Q: What does DFT (PBEsol) give for ilmenite lithium niobate (ε_biax = +1.2% in the (10-10) plane)?
A: The unit-cell edge length c is 14.33 Å, the density ρ is 4.382 g/cm3, the average nearest-neighbour interatomic distance is 1.937 Å, the minimum first-shell distance around Nb is 1.884 Å, the first-shell Nb bond distance (max.) is 2.131 Å and the lattice strain perpendicular to the (10-10) planes is -0.717 %.
Measurements on unstrained LiNbO3 (R-3) find a = 5.212, c = 14.356 Å (powder, Powder X-ray Rietveld refinement). Measurements on unstrained LiNbO3 (trigonal, R3c) find a density of 4.64 g/cm³ (X-ray density).

Task: estimate the DFT (PBEsol) result for β-Mg3As2 (P-3m1) (+1% biaxial strain in the (10-10) plane).
Answer: unit-cell edge length c 6.744 Å, density ρ 3.481 g/cm3, average nearest-neighbour interatomic distance 2.659 Å, minimum first-shell distance around Mg 2.607 Å, first-shell Mg bond distance (max.) 2.933 Å and lattice strain perpendicular to the (10-10) planes -0.834 %
Measurements on unstrained Mg3As2 (hexagonal high-temperature modification, P-3m1) find a = 4.26, c = 6.738 Å. Measurements on unstrained Mg3As2 (phase not stated) find a density of 3.15 g/cm³ (298 K).

Task: estimate the rev-vdW-DF2 result for hexagonal BSb (boron antimonide) (P6_3/mmc) (remark: doubtful).
Answer: unit-cell edge length c 7.692 Å

Q: What does PBE+D3(BJ) give for rhombohedral Bi2Sb2Se3Te3 (R3m) (uniaxial [11-20] strain of +1%)?
A: The unit-cell edge length c is 58.03 Å, the density ρ is 7.124 g/cm3, the average nearest-neighbour interatomic distance is 2.981 Å, the minimum first-shell distance around Sb is 2.980 Å, the first-shell Sb bond distance (max.) is 3.023 Å and the mean lateral strain ε_lat is -0.333 %.

Task: estimate the DFT (LDA) result for K2SeO (P63mc) (remark: doubtful).
Answer: unit-cell edge length c 9.680 Å

Task: estimate the DFT (PBE) result for Mo6AgS8 (R-3) (-0.75% uniaxial strain along [1-100]).
Answer: unit-cell edge length c 10.84 Å, density ρ 5.650 g/cm3, average nearest-neighbour interatomic distance 2.424 Å, minimum first-shell distance around S 2.412 Å, first-shell S bond distance (max.) 2.477 Å and mean lateral strain ε_lat 0.222 %
In the lab, unstrained Mo6AgS8 (rhombohedral, R-3) shows a = 9.32, c = 10.83 Å (hexagonal axes).

Q: What does DFT (PBE) give for tetragonal O6PbSrTi2 (P4mm) (remark: doubtful)?
A: The unit-cell edge length c is 8.182 Å.

Q: What does DFT (PBE) give for KNiP3O9 (R3) (+0.75% biaxial strain in the (11-20) plane)?
A: The unit-cell edge length c is 7.139 Å, the density ρ is 2.581 g/cm3, the average nearest-neighbour interatomic distance is 1.660 Å, the minimum first-shell distance around P is 1.501 Å, the first-shell P bond distance (max.) is 1.638 Å and the lattice strain perpendicular to the (11-20) planes is -0.345 %.
Measurements on unstrained KNiP3O9 (R3) find a = 10.076, c = 6.962 Å (diffraction).

Task: estimate the DFT (PBE) result for CrVO4 (P-421m) (+2.4% biaxial strain in the (100) plane).
Answer: unit-cell edge length c 5.888 Å, density ρ 4.572 g/cm3, average nearest-neighbour interatomic distance 1.903 Å, minimum first-shell distance around Cr 1.948 Å, first-shell Cr bond distance (max.) 1.988 Å and lattice strain perpendicular to the (100) planes -2.989 %

Task: estimate the DFT (PBEsol) result for rhombohedral MgO2Zn (R-3m) (uniaxial [1-100] strain of -0.8%).
Answer: unit-cell edge length c 14.64 Å, density ρ 5.314 g/cm3, average nearest-neighbour interatomic distance 2.099 Å, minimum first-shell distance around O 2.091 Å, first-shell O bond distance (max.) 2.146 Å and mean lateral strain ε_lat 0.219 %

Q: What does DFT (PBEsol) give for tetragonal CFeO2Sr (P4/mmm) (ε_biax = +1.2% in the (100) plane)?
A: The unit-cell edge length c is 3.660 Å, the density ρ is 5.338 g/cm3, the average nearest-neighbour interatomic distance is 2.069 Å, the minimum first-shell distance around Sr is 2.692 Å, the first-shell Sr bond distance (max.) is 2.823 Å and the lattice strain perpendicular to the (100) planes is -0.995 %.

Task: estimate the DFT (PBEsol) result for rhombohedral CdCoO2 (R-3m) (ε_biax = -2.4% in the (11-20) plane).
Answer: unit-cell edge length c 15.71 Å, density ρ 7.776 g/cm3, average nearest-neighbour interatomic distance 2.109 Å, minimum first-shell distance around O 2.048 Å, first-shell O bond distance (max.) 2.340 Å and lattice strain perpendicular to the (11-20) planes 4.391 %

Task: estimate the DFT (PBEsol) result for Mn6AgZnN2 (P4/mmm) (+2.4% uniaxial strain along [100]).
Answer: unit-cell edge length c 7.661 Å, density ρ 7.990 g/cm3, average nearest-neighbour interatomic distance 2.043 Å, minimum first-shell distance around Mn 1.873 Å, first-shell Mn bond distance (max.) 1.935 Å and mean lateral strain ε_lat -0.647 %

Task: estimate the DFT (PBEsol) result for hexagonal CuFe (P-6m2) (ε_biax = -2% in the (10-10) plane).
Answer: unit-cell edge length c 4.146 Å, density ρ 9.001 g/cm3, average nearest-neighbour interatomic distance 2.424 Å, minimum first-shell distance around Cu 2.424 Å, first-shell Cu bond distance (max.) 2.525 Å and lattice strain perpendicular to the (10-10) planes 2.355 %

Task: estimate the DFT (PBE) result for rhombohedral KS2Ti (R-3m) (ε_biax = -3% in the (11-20) plane).
Answer: unit-cell edge length c 21.23 Å, density ρ 3.098 g/cm3, average nearest-neighbour interatomic distance 2.594 Å, minimum first-shell distance around S 2.463 Å, first-shell S bond distance (max.) 2.518 Å and lattice strain perpendicular to the (11-20) planes 1.767 %

Task: estimate the rev-vdW-DF2 result for SnZnS2 (R3m) (-2.4% biaxial strain in the (0001) plane) (remark: doubtful).
Answer: unit-cell edge length c 23.64 Å and lattice strain perpendicular to the (0001) planes 1.701 %

Q: What does DFT (PBEsol) give for 4H-zinc sulfide (ε_biax = +0.8% in the (10-10) plane)?
A: The unit-cell edge length c is 12.48 Å, the density ρ is 4.178 g/cm3, the average nearest-neighbour interatomic distance is 2.321 Å, the minimum first-shell distance around Zn is 2.321 Å, the first-shell Zn bond distance (max.) is 2.333 Å and the lattice strain perpendicular to the (10-10) planes is -0.674 %.
When unstrained ZnS (4H, P63mc) is measured, a = 3.81, c = 12.45 Å. When unstrained ZnS (β, hexagonal 6mm, P63mc) is measured, the density is 4.1 g/cm³ (single crystal).

Q: What does DFT (r2SCAN) give for beta-tridymite silica (P6_3/mmc) (uniaxial [11-20] strain of -1.2%)?
A: The unit-cell edge length c is 8.561 Å, the density ρ is 1.976 g/cm3, the average nearest-neighbour interatomic distance is 1.600 Å, the minimum first-shell distance around O is 1.599 Å, the first-shell O bond distance (max.) is 1.602 Å and the mean lateral strain ε_lat is 0.394 %.
In experiments on unstrained SiO2 (high tridymite, P63/mmc), the density is 2.2 g/cm³ (high-temperature form). In experiments on unstrained SiO2 (tridymite, P63/mmc), a = 5.046, c = 8.256 Å.

Q: What does DFT (PBE) give for tetragonal Pb5STe4 (I4/mmm) (uniaxial [100] strain of +1.5%)?
A: The unit-cell edge length c is 32.22 Å, the density ρ is 7.711 g/cm3, the average nearest-neighbour interatomic distance is 3.152 Å, the minimum first-shell distance around S is 2.975 Å, the first-shell S bond distance (max.) is 3.249 Å and the mean lateral strain ε_lat is -0.446 %.

Q: What does DFT (r2SCAN) give for tetragonal AgAl5MoW (P4/mmm) (ε_biax = +1.2% in the (100) plane)?
A: The unit-cell edge length c is 8.362 Å, the density ρ is 6.995 g/cm3, the average nearest-neighbour interatomic distance is 2.724 Å, the minimum first-shell distance around Mo is 2.724 Å, the first-shell Mo bond distance (max.) is 2.904 Å and the lattice strain perpendicular to the (100) planes is -1.094 %.

Q: What does PBE+D3(BJ) give for hexagonal As3B2Sb (P-6m2) (ε_biax = -1% in the (0001) plane) (remark: doubtful)?
A: The unit-cell edge length c is 24.25 Å and the lattice strain perpendicular to the (0001) planes is -0.226 %.

Task: estimate the DFT (r2SCAN) result for anatase (titanium dioxide) (ε_biax = +3% in the (100) plane).
Answer: unit-cell edge length c 9.871 Å, density ρ 3.749 g/cm3, average nearest-neighbour interatomic distance 1.921 Å, minimum first-shell distance around Ti 1.908 Å, first-shell Ti bond distance (max.) 2.083 Å and lattice strain perpendicular to the (100) planes -2.490 %
Experiment gives unstrained TiO2 (anatase, I41/amd) a = 3.784, c = 9.515 Å and a density of 3.79 g/cm³ (single crystal).

Task: estimate the DFT (r2SCAN) result for tetragonal AsGa2InSb2 (I-4m2) (uniaxial [100] strain of +0.5%).
Answer: unit-cell edge length c 18.39 Å, density ρ 5.502 g/cm3, average nearest-neighbour interatomic distance 2.618 Å, minimum first-shell distance around In 2.784 Å and first-shell In bond distance (max.) 2.786 Å

Q: What does DFT (PBE) give for LiAgClBr (P4/mmm) (+1.2% biaxial strain in the (100) plane)?
A: The unit-cell edge length c is 5.674 Å, the density ρ is 4.308 g/cm3, the average nearest-neighbour interatomic distance is 2.796 Å, the minimum first-shell distance around Li is 2.796 Å, the first-shell Li bond distance (max.) is 2.837 Å and the lattice strain perpendicular to the (100) planes is -1.269 %.